{"formula": "monoclinic ZrSi2N4", "sg": "Pm, No. 6", "case": "-3.6% [010] uniaxial strain", "xc": "DFT-r2SCAN", "remark": "doubtful: the k-points may have missed a band edge, or a crossing of bands", "electron effective mass [mₑ]": 1.07}
{"formula": "8H-zinc sulfide", "xc": "DFT-r2SCAN", "electron effective mass [mₑ]": 0.20, "experiment": "ZnS (F-43m): electron mass = 0.2 m_e (infrared cyclotron resonance in pulsed fields)"}
{"formula": "orthorhombic Bi2Ga2Al2S9", "sg": "Pbam, No. 55", "xc": "DFT-PBEsol", "electron effective mass [mₑ]": 0.20}
{"formula": "bromargyrite (silver bromide)", "case": "+1% (111) biaxial strain, out-of-plane dimension fixed", "xc": "PW91", "electron effective mass [mₑ]": 0.20, "experiment": "unstrained AgBr (Fm-3m): electron mass = 0.289 m_e (polaron mass, low temperature, cyclotron resonance)"}
{"formula": "monoclinic Cd5ZnS5Se", "sg": "P2, No. 3", "case": "+3% [001] uniaxial strain, lateral dimensions fixed", "xc": "DFT-PBEsol", "electron effective mass [mₑ]": 0.10}
{"formula": "tetragonal lead titanate", "sg": "P4mm, No. 99", "case": "under an applied pressure of 8 GPa", "xc": "AM05", "remark": "doubtful", "electron effective mass [mₑ]": 0.64}
{"formula": "tetragonal RbCuTiN2", "sg": "P-4m2, No. 115", "case": "+3% [100] uniaxial strain, lateral dimensions fixed", "xc": "DFT-r2SCAN", "electron effective mass [mₑ]": 0.44}
{"formula": "monoclinic Cd2GeSiN4", "sg": "P21, No. 4", "xc": "DFT-PBE", "electron effective mass [mₑ]": 0.22}